Computed values

We ran r2SCAN on Al1 Bi1 Li1 O6 Sc1 in R3 and found that its static k value is 14.3.

We ran B3LYP on Al1 Ga1 O4 Pb1 in P4/nbm and found that its volume per atom is 15.4 Å³ per atom.

We ran SevenNet-l3i5+D3(BJ) (machine-learned potential) on CaLa2O4 in Fd-3m and found that its formation energy per atom is -3.26 eV per atom.

We ran TM on Cu3 Ti5 in Im-3m (remark: doubtful: it includes the strain energy of another functional's geometry) and found that its formation energy per atom is 0.05 eV per atom.

When Cr1 Ge1 Sr1 in P4/nmm is calculated with AM05 (remark: not the ground state), the mean density of states in a window of roughly ±0.2 eV centred on EF is 0.695 states/eV per atom, the spin polarisation near the Fermi level is 3.19 % and the largest atomic spin magnetic moment is 2.684 Bohr magnetons.

When CuNb5 in Cmmm is calculated with PBEsol, the frequency of the lowest Γ-point optical mode (negative values denote imaginary frequencies) is 111.9 cm⁻¹.

When VMoS2Se2 in P-6m2 is calculated with r2SCAN+rVV10+SOC, the mean density of states in a window of roughly ±0.2 eV centred on EF is 0.262 states/eV per atom, the largest atomic spin magnetic moment is 1.035 Bohr magnetons and the largest single-atom μ_orb (magnitude) is 0.006 Bohr magnetons.

When Cd1 Cu2 Pb1 S2 Se2 in Fmm2 is calculated with SevenNet-l3i5 (machine-learned potential), the volume per atom is 24.4 Å³ per atom.

When Ba1 Pd2 Sn2 in C2/m is calculated with HSEsol, the volume per atom is 24.4 Å³ per atom.

When C1 Mg1 Zr3 in Pm-3m is calculated with PBEsol, the volume per atom is 18.9 Å³ per atom.

We ran BEEF-vdW on C3 Hf2 Ti1 in I4/mmm (in the Hf2ZrC3 lattice) and found that its calculated VBM–CBM gap is 0.00 eV.

We ran PBEsol on H1 Rb1 S1 in I4/m and found that its volume per atom is 21.7 Å³ per atom.

We ran MACE-MPA-0+D3(BJ) (machine-learned potential) on Ag1 S2 Sb1 in Pnma and found that its volume per atom is 23.1 Å³ per atom. Experiment gives Ag1 S2 Sb1 (C2/c) a volume of 23.17 Å³/atom (diffraction).

When Ni6 Sn1 Ta1 in P4/mmm (+1% equibiaxial strain in (110)) is calculated with PBEsol (remark: without LO-TO splitting), the highest-frequency Γ mode without LO–TO splitting is 256 cm⁻¹.

When WAl in Fd-3m is calculated with MS2, the mean density of states in a window of roughly ±0.2 eV centred on EF is 0.254 states/eV per atom and the ⟨vF⟩ is 4.771 10⁵ m/s.

When zinc-blende CdS in F-43m (+3% biaxial strain in the (111) plane) is calculated with PBEsol (remark: without LO-TO splitting), the highest-frequency Γ mode without LO–TO splitting is 223 cm⁻¹. In the lab, CdS (F-43m) shows a highest zone-centre phonon of 246 cm⁻¹ (film, 4.1 nm, 100 K, in situ resonant Raman).